Computed values

CsBiMnSe3 (Cmcm) was studied in r²SCAN+rVV10, where its calculated direct band gap equals 1.23 eV and its calculated band gap in the presence of spin-orbit coupling equals 0.77 eV. Fe2Ni8As (C2/m) was studied in DFT (r2SCAN), where its volume equals 11 Å³ per atom. Within DFT (r2SCAN), Ca3Mg2Cu7 (R-3m) is found to have an Im ε_inter at ħω = 3 eV of 5.5 and an Im ε_inter at ħω = 5 eV of 4.4. Within r²SCAN+rVV10, SrPbI4 (P2/m) is found to have an effective mass of electrons along the crystallographic b axis of 0.26 mₑ, an effective mass of electrons along the crystallographic c axis of 1.0 mₑ and an electron effective mass me* along the a direction of 4.2 mₑ. C2H12GaN2O11P3 (Cc) was studied in r²SCAN+rVV10, where its volume equals 9 Å³ per atom. Experimentally, it has a volume of 9.26 Å³/atom (293 K, diffraction). ReBe22 (Fd-3m) was studied in DFT (r2SCAN), where its number of electrons in occupied 5d states per Re atom equals 6.1 and its occupied Re 5d band center relative to the Fermi level equals -3.13 eV. Within DFT (r2SCAN), Mg2NiPd9 (P4/mmm) is found to have a resistivity–mean free path product along the worst axis of 12.9 ×10⁻¹⁶ Ω m² and a spin polarization of the current of 24 %. Rh3Ga5 (P-1) was studied in DFT (r2SCAN), where its partial DOS of Rh 4d states at EF per eV and Rh atom equals 0.37, its partial DOS of Ga 4s states at EF per eV and Ga atom equals 0.026 and its partial DOS of Ga 4p states at EF per eV and Ga atom equals 0.12. RbCoInCl6 (C2) was studied in r²SCAN+U+rVV10, where its effective mass of electrons along the crystallographic b axis equals 4.7 mₑ and its electron effective mass me* along the a direction equals 5.8 mₑ. Na3IrCl6 (P21/c) was studied in DFT (r2SCAN), where its E_form equals -1.5 eV/atom. apatite-type Ba5Os3O15Cl was studied in DFT (r2SCAN), where its hydrostatic pressure coefficient of the energy gap equals -4.3 meV/GPa, its calculated volumetric deformation potential of the energy gap equals 0.24 eV, its calculated derivative of the smallest direct gap with respect to ln V equals 1.01 eV, its fractional change in magnetic moment per fractional change in volume equals 0.05 and its bulk modulus of elasticity equals 55.6 GPa. Within r²SCAN+rVV10, Sc5Se8 (C2/m) is found to have a resistivity–mean free path product along the worst axis of 64.5 ×10⁻¹⁶ Ω m². CdHF (Fmmm) was studied in r²SCAN+rVV10, where its effective mass of electrons along the crystallographic c axis equals 0.087 mₑ, its effective mass of electrons along the crystallographic b axis equals 0.50 mₑ and its electron effective mass me* along the a direction equals 0.51 mₑ. Ce3MgAlS7 (P63) was studied in hybrid DFT (HSE06), where its calculated direct band gap equals 3.44 eV. In3CrO6 (P21/c) was studied in r²SCAN+U, where its first-neighbor distance r(Cr–O) equals 1.96 Å and its first-neighbor distance r(In–O) equals 2.11 Å. Within DFT (r2SCAN), Mg6Rh5Bi (Immm) is found to have an Im ε_inter at ħω = 3 eV of 7.9 and an Im ε_inter at ħω = 5 eV of 5.7. Co2O(PO4) (I41/amd) was studied in r²SCAN+U, where its volume equals 11 Å³ per atom. C11H14N2OS (P-1) was studied in hybrid DFT (HSE06), where its calculated direct band gap equals 4.15 eV and its calculated band gap in the presence of spin-orbit coupling equals 4.12 eV. Within DFT (r2SCAN), Y2ScCuAl3Ge2 (Amm2) is found to have a reflectivity at 450 nm of 53 %, a reflectivity at 550 nm of 52 %, a reflectivity at 633 nm of 56 % and a reflectivity at 650 nm of 57 %. Ca6Sn2O (Fm-3m) was studied in DFT (r2SCAN), where its hydrostatic pressure coefficient of the energy gap equals -17.7 meV/GPa, its calculated volumetric deformation potential of the energy gap equals 0.77 eV, its calculated derivative of the smallest direct gap with respect to ln V equals 1.37 eV and its bulk modulus of elasticity equals 43.8 GPa. Ba2Ca2As2O (I4/mmm) was studied in r²SCAN+rVV10, where its ratio of bulk to shear moduli (K/G) equals 1.50, its longitudinal wave velocity equals 4.57 km/s, its shear-wave speed cs equals 2.72 km/s, its average sound velocity equals 3.01 km/s, its θD equals 300 K and its glass limit of κ_lat equals 0.63 W/mK. Within DFT (r2SCAN), Er2Al3Ge4 (Cmce) is found to have a ⟨q_Bader⟩(Er) of 1.57 e, a ⟨q_Bader⟩(Al) of 1.52 e and a ⟨q_Bader⟩(Ge) of -1.92 e. AgAu6Zn2 (P-62m) was studied in DFT (r2SCAN), where its number of electrons in occupied 4d states per Ag atom equals 9.8, its occupied Ag 4d band center relative to the Fermi level equals -4.73 eV, its number of electrons in occupied 5d states per Au atom equals 9.8, its occupied Au 5d band center relative to the Fermi level equals -4.57 eV, its number of electrons in occupied 3d states per Zn atom equals 10 and its occupied Zn 3d band center relative to the Fermi level equals -7.77 eV. Bi2CoAlO6 (R3) was studied in hybrid DFT (HSE06), where its calculated direct band gap equals 3.34 eV and its calculated band gap in the presence of spin-orbit coupling equals 3.07 eV. Within DFT (r2SCAN), Fr2GaF5 (P4/mmm) is found to have an average volume of francium atoms by Bader partitioning of 38.4 Å3, an average volume of gallium atoms by Bader partitioning of 6.6 Å3 and an average volume of fluorine atoms by Bader partitioning of 15.3 Å3. PuI4 (P-1) was studied in hybrid DFT (HSE06), where its calculated direct band gap equals 0.35 eV. Within DFT (r2SCAN), C15 HoIr2 is found to have a real part of the relative permittivity at 633 nm of -6.3 and an imaginary dielectric function ε2(633 nm) of 38. Cs2TlCu2Cl6 (C2/m) was studied in r²SCAN+U+rVV10, where its visible light transmittance of a 10 nm film equals 92 %, its spectral extent of optical hyperbolicity equals 0.33 eV and its interband ε2 averaged over 800–2500 nm equals 2.3. Nb2OF8 (P2/c) was studied in r²SCAN+rVV10, where its second-order elastic constant C46 equals 0.1 GPa. Within r²SCAN+rVV10, Tl3Y2USe6 (C2/m) is found to have a largest local spin moment inside an integration sphere of 2.64 μ_B. Within DFT (r2SCAN), Y2PdZn4Ga3 (P-4m2) is found to have a second-order elastic constant C11 of 133 GPa, a second-order elastic constant C12 of 59.4 GPa, a second-order elastic constant C13 of 80.2 GPa, a second-order elastic constant C33 of 139 GPa, a second-order elastic constant C44 of 39.2 GPa and a second-order elastic constant C66 of 41.5 GPa. Within r²SCAN+U+rVV10, RbMoCl6 (Cm) is found to have an elastic shear modulus of 5.5 GPa, a Young's modulus of 14.5 GPa, a transverse contraction ratio of 0.32, a ρ of 2.81 g/cc, a bulk modulus of elasticity of 12.9 GPa and a universal anisotropy index A^U of 2.5.